C$_{10}$H$_{6}$Se$_{2}$ (P$\bar{1}$) (+2% biaxial (001) strain at constant perpendicular cell length) was studied in rVV10, where its energy relative to the unstrained cell equals 0.768 meV/atom and its mean in-plane stress, positive in tension equals 0.525 GPa.
Within r²SCAN, NbMn$_{8}$Ru$_{3}$ (P3m1) is found to have a formation energy of 0.20 eV per atom.
NbCo$_{2}$B$_{4}$ (Immm) was studied in PBEsol, where its calculated band gap equals 0.00 eV.
AuSnBi (F$\bar{4}$3m) was studied in HSE06, where its calculated band gap equals 0.00 eV.
Within r²SCAN, HgInAsS (R3m) is found to have a volume of 27.4 Å³ per atom.
PtNiAl$_{2}$ (Fm$\bar{3}$m) was studied in EAM (force field), where its lowest optical phonon at the zone centre (negative if imaginary) equals 128.0 cm⁻¹.
Within r²SCAN, VSi7C8 (P3m1) is found to have a formation energy of -0.28 eV per atom.
MnIr3Al2 (P-3m1) (at 15 GPa) was studied in PET-OMat-S (machine-learned potential), where its volume equals 13.1 Å³ per atom.
Within WC, Be$_{2}$CuScTe$_{4}$ (Ama2) (remark: doubtful: it includes the strain energy of another functional's geometry) is found to have an energy relative to the I-42m order of 9.164 meV/atom.
ZnNi5 (Cmmm) (-3% uniaxial strain along [100]) was studied in HSE06 (remark: doubtful: the cells may be in different spin or electronic states, so their differences needn't come from the stated change), where its density of states within about 0.2 eV of the Fermi level equals 0.313 states/eV per atom, its spin polarisation near the Fermi level equals -39.25 % and its largest spin moment on one atom equals 0.850 μB.
CaFeOSe (P2$_{1}$) was studied in r²SCAN, where its calculated band gap equals 1.28 eV. In experiments on CaFeOSe (Pnma), the optical gap is 1.83 eV (taking the gap as indirect, at room temperature, by optical absorption, on a single crystal).
Within PBEsol, In$_{3}$Ga$_{2}$As$_{3}$Sb$_{2}$ (Imm2) is found to have a volume of 28.4 Å³ per atom.
V4Rh4As3P (Pm) was studied in HSE06, where its calculated band gap equals 0.00 eV.
Within HSE06, InMgSb (R3m) (remark: doubtful: it includes the strain energy of another functional's geometry) is found to have a formation energy of -0.12 eV per atom.
Pt$_{2}$FeCo (Imm2) was studied in PBEsol, where its orbital moment of the most magnetic element equals 0.032 μB.
Y$_{3}$MnAl$_{3}$SiGe (P$\bar{6}$) (AFM, alternating (10$\bar{1}$1) planes) was studied in HSE06, where its calculated band gap equals 0.00 eV.